Calculations on (H3O)PbI3 [R3, no. 146] with r²SCAN yield a mean atomic volume of 29 A^3/atom.
With r2SCAN+rVV10, we obtain for ScSiH [Cmcm, no. 63] a mean atomic volume of 12 A^3/atom.
With r2SCAN+rVV10, we obtain for Ba2CdSe3 [Pnma, no. 62] a mean atomic volume of 31 A^3/atom. Measurements on it find a volume of 30.79 Å³/atom (diffraction).
With r2SCAN+rVV10, we obtain for Be2(BO3)(OH)·H2O [P1, no. 1] a mean atomic volume of 8 A^3/atom.
With r²SCAN, we obtain for LiRuSi [P4/nmm] a mean atomic volume of 17 A^3/atom.
Calculations on Ac2TiGe2O9 [I222, no. 23] with r²SCAN yield a mean atomic volume of 13 A^3/atom.
With r²SCAN, we obtain for CaSnBi2 [P4/mmm, no. 123] a mean atomic volume of 30 A^3/atom.
With r2SCAN+rVV10, we obtain for TlAgSe [Pnma, no. 62] a mean atomic volume of 24 A^3/atom. When TlAgSe (Pnma) is measured, the volume is 25.11 Å³/atom (diffraction).